PBE gives a (001) surface slab of tantalum metal (approximately 10 Å thick, with W on the outermost Ta sites) an electronic DOS in a window of about ±0.2 eV centered on the Fermi energy of 1.451 states/eV per atom.
MEAM (force field) predicts that alpha-cobalt [P63/mmc, no. 194] has a volume per atom of 11 Å^3/atom. Experiment gives Co (P63/mmc) a volume of 11.07 Å³/atom (diffraction).
PBEsol predicts that a Ti_Ta center in Cd3Ta [P4/mmm, no. 123] (+0.5% biaxial strain in the (001) plane, 1/8 doping) has an electronic DOS in a window of about ±0.4 eV centered on the Fermi energy of 0.440 states/eV per atom.
PBE+D3(BJ) gives an ultrathin sheet of SSeW [R3m, no. 160] (3-layer-thick film) a directional harmonic mean hole mass ⟨1/m_h*⟩⁻¹ of 0.905 m₀.